With vdW-DF3-opt2, we obtain for Ge2S2SeTe in Pm, no. 6 a DOS near EF (about ±0.2 eV) of 0.286 states/eV per atom.
Calculations on Mg3Hg2SeTe4 in R3m, no. 160 ((0001)-plane biaxial strain: +2%) with TASK yield a calculated Eg^dir of 1.066 eV.
With r2SCAN+SOC, we obtain for Au5Al3 in P4/mmm, no. 123 a calculated band gap of 0.00 eV.
With MS-B86bl, we obtain for Cu2FeAlO4 in P-3m1, no. 164 a total magnetic moment per atom of 0.12 μB/atom.
Calculations on BaCo2Si in P63/mmc, no. 194 with PBEsol+DMFT yield a largest long-lived d-shell local moment in the paramagnetic state of 0.462 Bohr magnetons, a max. instantaneous d moment of 1.412 Bohr magnetons and a QP mass enhancement of 1.707.
Calculations on NbRu2Al in Pm-3m, no. 221 with DFT (r2SCAN) yield a mean atomic volume of 14.6 Å^3/atom. Experimentally, NbRu2Al (Fm-3m) has a volume of 14.43 Å³/atom (diffraction).
With DFT (r2SCAN), we obtain for BaTi2AlO6 in Cm (+2% uniaxial strain along [001]) a largest Ba–ligand distance in the first coordination shell of 2.637 angstrom and a mean lateral strain ε_lat of -0.545 %.
Calculations on AlVO4 in Cmcm, no. 63 with DFT-PBEsol yield a polycrystalline transverse sound velocity of 4.388 km s⁻¹ and a Debye characteristic temperature from elastic data of 654.7 K.
Calculations on RaSr2Hg6As6 in P-31m with PET-MAD-S 1.6 (machine-learned potential) yield a lowest Γ-point phonon frequency excluding acoustic modes (imaginary reported as negative) of 33.05 cm^-1.
Calculations on Hf2ZrSn2Se10 in P-3m1, no. 164 with r2SCAN+D3(BJ) yield a unit cell dimension a of 3.784 angstrom, a unit cell dimension c of 31.06 angstrom, a density ρ of 6.359 g cm⁻³ and an avg. NN distance rNN of 2.686 angstrom.
With PBE0, we obtain for HfOI2 in R3m, no. 160 (P = 1.5 GPa) a calculated band gap of 2.48 eV.
With PET-OMat-S (machine-learned potential), we obtain for Ba2Mn3Sb2O2 in I4/mmm, no. 139 (remark: doubtful: it relaxed to a cell whose proportions differ from the given one's by over 8%; without LO-TO splitting) a maximum zone-center phonon frequency (no LO-TO splitting) of 306 cm^-1.
Calculations on ZnSiO3 ilmenite ((10-10)-plane biaxial strain: +1%) with hybrid DFT (HSE06) yield a CBM effective mass of 0.36 mₑ.
With MS0, we obtain for NiCr2TiSe6 in R3, no. 146 (remark: doubtful: it includes the strain energy of another functional's geometry) an enthalpy of formation of -0.76 eV atom⁻¹.
Calculations on Cd2Hg2Se3Te in R3m with DFT (r2SCAN) (remark: doubtful: it includes the strain energy of another functional's geometry) yield an enthalpy of formation of -0.47 eV atom⁻¹.
Calculations on Y4AuAsSe2 in Imma, no. 74 with DFT (r2SCAN) yield a DOS near EF (about ±0.4 eV) of 0.706 states/eV per atom and a relative energy E_rel (reference: P2/m ordering) of 27.49 meV/atom.
With DFT-PBEsol, we obtain for FeB in Cmcm, no. 63 (+0.5% uniaxial deformation along [010]) a unit cell dimension a of 2.835 angstrom, a lattice parameter b of 7.433 angstrom, a unit cell dimension c of 2.948 angstrom, a density ρ of 7.129 g cm⁻³, an avg. NN distance rNN of 1.963 angstrom and a shortest center-to-vertex distance in the B coordination polyhedron of 1.817 angstrom. As measured, FeB (Cmcm) has a = 2.951, b = 7.564, c = 2.953 Å (powder, X-ray diffraction, on the paper's own axes). As measured, unstrained FeB (Pnma) has a density of 6.75 g/cm³.
Calculations on Mo2WCo3AlGe2 in Pm, no. 6 with HSE03 yield a DOS near EF (about ±0.2 eV) of 0.626 states/eV per atom.
Calculations on ZrTiVS6 in Cm, no. 8 with DFT (r2SCAN) yield a DOS near EF (about ±0.2 eV) of 0.205 states/eV per atom, a spin polarization ratio near the Fermi energy of 90.32 % and a maximum local spin moment of 1.070 Bohr magnetons.
With hybrid DFT (HSE06), we obtain for YBiO4 in I41/amd, no. 141 ((001)-plane biaxial strain: -1.6%) a calculated band gap of 2.46 eV.
Calculations on YLuCd2P2O2 in P2/m, no. 10 with MACE-MPA-0+D3(BJ) (machine-learned potential) (remark: without LO-TO splitting) yield a maximum zone-center phonon frequency (no LO-TO splitting) of 476 cm^-1.
With MACE-MPA-0 (machine-learned potential), we obtain for Ni2CuIn2 in P-3m1 (remark: without LO-TO splitting) a maximum zone-center phonon frequency (no LO-TO splitting) of 202 cm^-1.
With DFT-PBEsol, we obtain for Hf4Si5Ge3 in Cm, no. 8 a DOS near EF (about ±0.4 eV) of 0.304 states/eV per atom, a modulus of rigidity (Hill average) of 90.24 GPa, a Hill-averaged Young's modulus of 220.6 GPa, a ν (Hill average) of 0.222, a vL (polycrystal) of 5.293 km s⁻¹ and a polycrystalline transverse sound velocity of 3.163 km s⁻¹.
With vdW-DF3-opt1, we obtain for C14H9I in Pnma, no. 62 (remark: doubtful) a harmonic average of the effective mass of holes over crystal directions of 2.706 mₑ.
Calculations on Pt4Co4Ga in I4/mmm, no. 139 with hybrid DFT (HSE06) yield a DOS near EF (about ±0.2 eV) of 0.359 states/eV per atom, a spin polarization ratio near the Fermi energy of -42.80 % and a maximum local spin moment of 2.229 Bohr magnetons.
With DFT-PBEsol, we obtain for NbMo3Co3 in P-6m2, no. 187 (-0.75% uniaxial deformation along [11-20]) a mean atomic volume of 13.2 Å^3/atom.
With CHGNet 0.3.0 (machine-learned potential), we obtain for Zr2PdSi2 in Immm, no. 71 (P = 4.5 GPa) a mean atomic volume of 16.7 Å^3/atom.
With DFT-PBEsol, we obtain for CaPd6Bi in Cmmm, no. 65 (P4/mmm atomic arrangement) a DOS near EF (about ±0.4 eV) of 0.562 states/eV per atom.
With hybrid DFT (HSE06), we obtain for CuAg3Zn2Si2S8 in P1, no. 1 a calculated Eg^dir of 2.566 eV.
With rev-vdW-DF2, we obtain for As2S3 in Pnma, no. 62 a CBM effective mass of 0.35 mₑ.
Calculations on Na2InH5 in P4/mmm, no. 123 with PET-OMAD-S (machine-learned potential) yield a lowest Γ-point phonon frequency excluding acoustic modes (imaginary reported as negative) of -406.1 cm^-1.
With MACE-MPA-0 (machine-learned potential), we obtain for Pd2AuCoSn4 in P-3m1 an enthalpy of formation of -0.30 eV atom⁻¹.